Computed values

VTiO4 (Pmc21)
functional: PBEsol
volume: 16 A^3/atom

B1 lead(II) sulfide
functional: PBEsol
volume: 27 A^3/atom
expt.: volume 26.15 Å³/atom (diffraction)